Calculated properties

crystal & symmetry & theory & cell volume per atom [Å^3/atom] & experiment \\
\hline
NiLi2F4 & Cmmm & r2SCAN & 10 & - \\
Ga2Zr2SiTe & Cmcm & r2SCAN+rVV10 & 19 & - \\
ferruccite (NaBF4) & - & r2SCAN & 12 & volume = 12.11 Å³/atom (diffraction) \\
MgCs3Cl5 & I4/mcm & r2SCAN & 35 & - \\
K4NaAlS4 & I222 & r2SCAN & 28 & - \\
PbGeO3 & R-3 & vdW-DF3-opt2 & 15 & PbGeO3 (P2/c): volume = 15.95 Å³/atom (diffraction) \\
RhCu2Be2 & P4/mmm & r2SCAN & 10 & - \\
Pd6As2P & I4/mmm & BEEF-vdW & 17 & - \\
Pb2TlO2Cl3 & C2/m & optB86b-vdW & 23 & - \\
MoSBr & F-43m & r2SCAN & 21 & - \\
ZrRhGa & Pnma & PBEsol & 17 & - \\
MoAl6 & Cmcm & r2SCAN & 17 & - \\
ordered Cs0.5Li0.5TlO2 & P2/m & r2SCAN & 16 & - \\
Mg3Li & P4/mmm & r2SCAN & 21 & - \\
Pt5Hf & P-62m & r2SCAN & 16 & - \\
LaCo2As2 & I4/mmm & r2SCAN & 17 & volume = 17.21 Å³/atom (298 K, diffraction) \\